Simulation summary

crystal & space group & system & method & remark & result & observed \\
\hline
FeMnO$_{3}$ & R$\bar{3}$, rhombohedral & - & HSE06 hybrid DFT & - & volume 10 A^3/atom & - \\
InOSr$_{3}$ & Pm$\bar{3}$m, cubic & (001) in-plane biaxial strain of +2%, no out-of-plane cell relaxation & HSE06 hybrid DFT & without LO-TO splitting & top zone-centre optical mode 220 cm⁻¹ & - \\
O$_{5}$Ti$_{4}$ & I4/m, tetragonal & - & TM & - & electronic DOS in a window of about ±0.2 eV centered on the Fermi energy 0.463 states/eV per atom & - \\
O$_{4}$PbSr$_{3}$ & Amm2, orthorhombic & under biaxial strain of +4.5% in the (100) plane & r2SCAN meta-GGA & - & frequency of the lowest Γ-point optical mode (negative values denote imaginary frequencies) -74.56 cm⁻¹; one-third of the trace of the high-frequency dielectric tensor 4.604; orientationally averaged refractive index in the long-wavelength limit 2.146 & - \\
CuCd2AlS4 & I-4 & - & HSE06 hybrid DFT & - & volume 22 A^3/atom & - \\
Ag$_{2}$AlInS$_{3}$Se & P1, triclinic & - & r2SCAN meta-GGA & - & ε(0) 9 & - \\
F$_{5}$N$_{2}$P & P1, triclinic & - & r²SCAN+D3(BJ) & - & volume 16 A^3/atom & - \\
TiV4W & F-43m & +2% biaxial strain in the (001) plane & GGA-PBEsol & - & volume 14 A^3/atom & - \\
BeHf & Cmcm, orthorhombic & - & SCAN & - & volume 15 A^3/atom & - \\
C$_{2}$Ti$_{3}$V & R$\bar{3}$m, rhombohedral & keeping the Ti$_{3}$TaC$_{2}$ lattice & r2SCAN meta-GGA & - & phonon-limited in-plane resistivity ρ$_{ab}$ at 300 K 53.94 uOhm cm; 300 K lattice-scattering resistivity along c 64.33 uOhm cm; EPC constant λ 0.454; electronic mean free path ℓ at 300 K 2.936 nm & - \\
InMg$_{2}$NbO$_{6}$ & R3, rhombohedral & - & MACE-MPA-0 (machine-learned potential) & - & frequency of the lowest Γ-point optical mode (negative values denote imaginary frequencies) 149.6 cm⁻¹ & - \\
L12 Al$_{3}$Ti & Pm$\bar{3}$m, cubic & - & HSE06 hybrid DFT & - & E$_{form}$ -0.4 eV atom⁻¹ & Al3Ti (I4/mmm): formation enthalpy -35 kcal/mol (298 K) \\
CaRh2GeP & I4mm & - & GGA-PBEsol & - & intrinsic resistivity at 300 K 25 uOhm cm & - \\
GaNbRu$_{3}$Ti & Amm2, orthorhombic & -3% strain applied along the [001] axis & PET-OMat-S (machine-learned potential) & - & volume 15 A^3/atom & - \\
F$_{2}$FeO$_{2}$Sr$_{2}$ & I4/mmm, tetragonal & -2.4% strain applied along the [110] axis & GGA-PBEsol & without LO-TO splitting & top zone-centre optical mode 530 cm⁻¹ & - \\
Zn3Mg3Se5Te & P3m1 & - & PET-OMAD-S (machine-learned potential) & without LO-TO splitting & top zone-centre optical mode 331 cm⁻¹ & - \\
Mg$_{2}$O$_{3}$Ta & P$\bar{3}$m1, trigonal & - & HSE06 hybrid DFT & - & volume 10 A^3/atom & - \\
Zn2SiO4 & I-42m & - & GGA-PBEsol & - & m$_{h}$* (harmonic average over directions) 1.750 m_e; Voigt–Reuss–Hill shear modulus 35.58 GPa; Young's modulus (Voigt–Reuss–Hill average) 96.15 GPa; elastic tensor component C$_{11}$ 138.5 GPa; elastic tensor component C$_{12}$ 87.47 GPa & - \\
AlAs$_{2}$Ga$_{2}$P & I$\bar{4}$m2, tetragonal & - & GFN1-xTB (tight binding) & without LO-TO splitting & top zone-centre optical mode 352 cm⁻¹ & - \\
GaGeRh$_{2}$ & Fm$\bar{3}$m, cubic & - & PET-OMat-S (machine-learned potential) & - & frequency of the lowest Γ-point optical mode (negative values denote imaginary frequencies) 131.8 cm⁻¹ & - \\
Al$_{3}$Hf$_{2}$W & R$\bar{3}$m, rhombohedral & -1.5% strain applied along the [0001] axis & PET-OMAD-S (machine-learned potential) & - & frequency of the lowest Γ-point optical mode (negative values denote imaginary frequencies) 84.95 cm⁻¹ & - \\
PtS2 & P63mc & +1.6% biaxial strain in the (0001) plane, other dimensions held & r²SCANh & - & calculated minimum direct band gap 1.764 eV & - \\
Hg$_{2}$Mg$_{4}$S$_{3}$Te$_{3}$ & P1, triclinic & - & GGA-PBEsol & doubtful & one-third of the trace of the high-frequency dielectric tensor 6.728; orientationally averaged refractive index in the long-wavelength limit 2.594 & - \\
MgSeO4 & Pmn21 & - & BLYP & - & electron effective mass m* 0.52 m_e & - \\
La$_{2}$PdZn & Amm2, orthorhombic & - & DFT-LDA & - & volume 24 A^3/atom & - \\
N$_{6}$Nb$_{5}$Ta & R32, rhombohedral & - & r2SCAN meta-GGA & - & volume 11 A^3/atom & - \\
Cd$_{3}$MgS$_{2}$SeTe & Pm, monoclinic & - & DFT-LDA & - & m$_{h}$* (harmonic average over directions) 0.355 m_e; ΔH$_{mix}$ relative to MgCd$_{3}$S$_{3}$Se (Pm) and MgCd$_{3}$Te$_{3}$Se (Pm) 21.43 meV atom⁻¹ & - \\
Al3NPAs & P3m1 & - & r2SCAN meta-GGA & without LO-TO splitting & top zone-centre optical mode 694 cm⁻¹ & - \\
CsH$_{6}$InLiRb & P3m1, trigonal & under biaxial strain of +1.6% in the (0001) plane & GGA-PBEsol & - & E$_{strain}$ 1.182 meV atom⁻¹; mean biaxial stress (tension positive) 0.698 GPa & - \\
K2ThCu2S4 & C2/m & - & HSE06 hybrid DFT & - & calculated bandgap 2.1 eV & optical gap 2.17 eV (at an unstated temperature, by optical spectroscopy) \\
Al$_{7}$InN$_{5}$P$_{3}$ & Pm, monoclinic & - & GGA-PBEsol & - & Voigt–Reuss–Hill shear modulus 61.04 GPa; Young's modulus (Voigt–Reuss–Hill average) 157.6 GPa; Poisson's ratio ν$_{H}$ in the Hill approximation 0.291; Vickers hardness (empirical model) 9.217 GPa; longitudinal sound velocity v$_{l}$ (polycrystalline) 7.802 km s⁻¹; transverse wave speed c$_{T}$ in a polycrystalline solid 4.239 km s⁻¹ & - \\
Al$_{5}$Ni & C2/m, monoclinic & - & DFT-LDA & - & electronic DOS in a window of about ±0.2 eV centered on the Fermi energy 0.385 states/eV per atom; isotropically averaged Drude plasma energy 7.483 eV; mean ρ$_{0}$ × λ over crystal directions 8.847 10⁻¹⁶ Ω m² & - \\